{"formula": "Co1 Se4 V2", "sg": "C2/m", "case": "+2% uniaxial strain along [100]", "xc": "LAK", "computed Eg [eV]": 0.00}
{"formula": "SnSi3C4", "sg": "P-43m", "case": "+0.8% uniaxial strain along [111]", "xc": "HSE06@PBE", "computed Eg [eV]": 2.44}
{"formula": "ordered MgS0.5Se0.5", "sg": "P3m1", "case": "+2% uniaxial strain along [0001]", "xc": "GW (G0W0@PBE)", "computed Eg [eV]": 4.30}
{"formula": "ordered K0.5Li0.5Se", "sg": "P63/mmc", "xc": "HSE06@PBE", "computed Eg [eV]": 1.62}
{"formula": "WMo3O12", "sg": "Pm", "xc": "HSE03", "computed Eg [eV]": 2.38}
{"formula": "1T-VTe2", "sg": "P-3m1", "case": "+2% uniaxial strain along [0001]", "xc": "r2SCAN+rVV10", "computed Eg [eV]": 0.00}
{"formula": "Li8 O6 Sn1", "sg": "P63cm", "xc": "r2SCAN", "computed Eg [eV]": 3.02}
{"formula": "cubic PbTiO3", "sg": "Pm-3m", "xc": "RPBE", "computed Eg [eV]": 1.68}
{"formula": "ordered Sn0.4Si0.6", "sg": "Cm", "case": "+2% biaxial strain in the (001) plane, other dimensions held", "xc": "PBE0@PBE", "remark": "doubtful: the step to a band edge, which was taken from another method's bands, may not hold here", "computed Eg [eV]": 1.35}
{"formula": "Pb2TeSeO6", "sg": "Pm", "xc": "PBE", "computed Eg [eV]": 2.54}
{"formula": "Ba3 O9 Sn2 Zr1", "sg": "P4/mmm", "xc": "WC", "computed Eg [eV]": 1.34}
{"formula": "Hf1 O4 Si1", "sg": "Cmmm", "case": "+2.4% biaxial strain in the (001) plane", "xc": "HSE06", "computed Eg [eV]": 3.29, "measured": "unstrained Hf1 O4 Si1 (amorphous): band gap 6.0 eV"}
{"formula": "Bi2 Ge1 Se2 Te2", "case": "2D slab", "xc": "GLLB-SC", "computed Eg [eV]": 0.39}
{"formula": "La1 O1 S1", "sg": "Cmce", "case": "+1.5% uniaxial strain along [100], other dimensions held", "xc": "PBE", "computed Eg [eV]": 1.35, "measured": "unstrained La1 O1 S1 (Cmce): band gap 2.56 eV (powder, diffuse reflectance)"}
{"formula": "C1 Nb2 Si1", "sg": "R-3m", "case": "on the lattice of Mo2CSi", "xc": "r2SCAN", "computed Eg [eV]": 0.00}
{"formula": "alpha-quartz-type CO2", "xc": "PBE", "computed Eg [eV]": 6.16}
{"formula": "Nb1 O5 W1", "sg": "Pmmm", "xc": "r2SCAN", "computed Eg [eV]": 0.00}
{"formula": "PbCdS2", "sg": "P3m1", "xc": "HSE06@PBE", "computed Eg [eV]": 1.83}
{"formula": "Ca2 N2 Zn1", "sg": "I4/mmm", "case": "+2.4% biaxial strain in the (001) plane, other dimensions held", "xc": "HSE06@PBE", "computed Eg [eV]": 1.87, "measured": "unstrained Ca2 N2 Zn1 (crystalline Ca2 N2 Zn1, I4/mmm): band gap 1.6 eV (powder)"}
{"formula": "O6 Pb2 Sn1 Ti1", "sg": "Fm-3m", "case": "-1% uniaxial strain along [110]", "xc": "mBJ", "computed Eg [eV]": 3.22}
{"formula": "ordered Zn0.75Cd0.25S0.75Se0.25", "sg": "Amm2", "xc": "r2SCAN", "computed Eg [eV]": 1.61}
{"formula": "Al1 Co2 Ti1", "sg": "P4/mmm", "case": "-1.6% uniaxial strain along [001]", "xc": "PBEsol", "computed Eg [eV]": 0.00}
{"formula": "ordered In0.75Al0.25N", "sg": "C2/m", "xc": "HSE06", "computed Eg [eV]": 1.71}
{"formula": "B3NPAs", "sg": "P3m1", "xc": "HSE06", "computed Eg [eV]": 0.75}